We ran DFT-HSE06 on a nitrogen atom occupying an oxygen lattice site in AlZn2AgO4 (I-42m) (1 in 20) and found that its calculated widest gap near the Fermi level is 1.755 eV, its calculated gap between filled and empty levels is 1.755 eV, its net spin moment of the cell is 1 μB and its largest spin moment on one atom is 0.444 μB.

We ran DFT-HSE06 on Cu substituting for Cd (site 1 of 2) in BeCd3Te4 (I-42m) (1 in 15) and found that its calculated widest gap near the Fermi level is 1.682 eV, its net spin moment of the cell is 1 μB and its largest spin moment on one atom is 0.219 μB.

We ran DD-RSH-CAM on θ-Al2O3 (C2/m) and found that its calculated widest gap near the Fermi level is 8.621 eV and its calculated gap between filled and empty levels is 8.621 eV. In the lab, it shows a band gap of 7.4 eV (θ).

We ran DFT-HSE06 on ordered Hg0.4Zn0.6S0.8Se0.2 (Cm) and found that its calculated widest gap near the Fermi level is 1.637 eV and its calculated gap between filled and empty levels is 1.637 eV.

We ran r2SCAN0 on a gallium atom occupying a silicon lattice site (site 3 of 4) in SiO2 (P21/c) (1 in 16) and found that its calculated widest gap near the Fermi level is 5.818 eV, its calculated gap between filled and empty levels is 2.478 eV, its net spin moment of the cell is 1 μB and its largest spin moment on one atom is 0.439 μB. As measured, undoped SiO2 (quartz, P3121) has a band gap of 9.0 eV (approximate).

When Se substituting for P in In2Al2PAs3 (P-4m2) (1 in 4) is calculated with v2-sregTM, the calculated widest gap near the Fermi level is 1.078 eV and the calculated gap between filled and empty levels is 0.000 eV.

When chalcopyrite GaCuSe2 (I-42d) is calculated with DD-RSH-CAM, the calculated widest gap near the Fermi level is 1.755 eV and the calculated gap between filled and empty levels is 1.755 eV. In experiments on it, the band gap is 1.68 eV (chalcopyrite, 300 K).

When a magnesium atom occupying a calcium lattice site in CaRbH2F (P4/mmm) (1 in 6) is calculated with HSE12, the calculated widest gap near the Fermi level is 4.429 eV and the calculated gap between filled and empty levels is 4.429 eV.

We ran DFT-r2SCAN on SrCaTi2O6 (I-42m) and found that its calculated widest gap near the Fermi level is 2.599 eV and its calculated gap between filled and empty levels is 2.599 eV.

When a cobalt atom occupying a titanium lattice site in TiO2-II (6.25% Co) is calculated with HSE12 (remark: doubtful), the calculated widest gap near the Fermi level is 2.129 eV. When TiO2 (Pbcn) is measured, the optical gap is 3.18 eV (nanostructure, roughly, taken as an indirect gap, at an unstated temperature, by EELS and diffuse reflectance, on a nanocrystalline powder).

We ran evGW0@r2SCAN on PdCs2Cl4 (P4/mmm) and found that its calculated widest gap near the Fermi level is 5.175 eV and its calculated gap between filled and empty levels is 5.175 eV.

When a germanium atom occupying a gallium lattice site in rock-salt GaN (1 in 27) is calculated with DFT-HSE06, the calculated widest gap near the Fermi level is 1.663 eV and the calculated gap between filled and empty levels is 0.000 eV. Experiment gives undoped GaN (phase not stated) a band gap of 3.4 eV (direct, approximate).